Crystal  Symmetry  Case  experiment  Method  Remark  Computed band gap [eV]
zirconium(IV) silicate  P-4m2, #115  in the unit cell of ZrTiO$_{4}$  unstrained ZrSiO4 (I41/amd): band gap 7.1 eV (estimate from synchrotron-excited luminescence spectra)  GGA-PBEsol  -  0.99
YIn$_{2}$N$_{3}$  C2/c, #15  -4.5% (001) biaxial strain, out-of-plane dimension fixed  -  PBE0@PBE  -  3.08
NbSnS2Se2  Cm  +1.8% shear strain between [010] and [100]  -  PBE+D3(BJ)  -  0.00
SbPO$_{5}$  C2/c, #15  applied [010]–[100] shear of +3.6%  -  HSE06@PBE  -  4.92
MgZrTiO$_{5}$  Amm2, #38  applied [100]–[010] shear of +3%  -  HSE  -  4.72
W2Mo2S5Se3  P3m1  +1.5% biaxial strain in the (0001) plane  -  HSE06@PBE  doubtful: the step to a band edge, which was taken from another method's bands, may not hold here  0.68
Mn$_{3}$Sn  P6$_{3}$/mmc, #194  -1% biaxial strain parallel to (0001)  -  GGA-PBE  -  0.00
WMoO6  P4/nmm  at 10 GPa  -  HSE06@PBE  -  1.83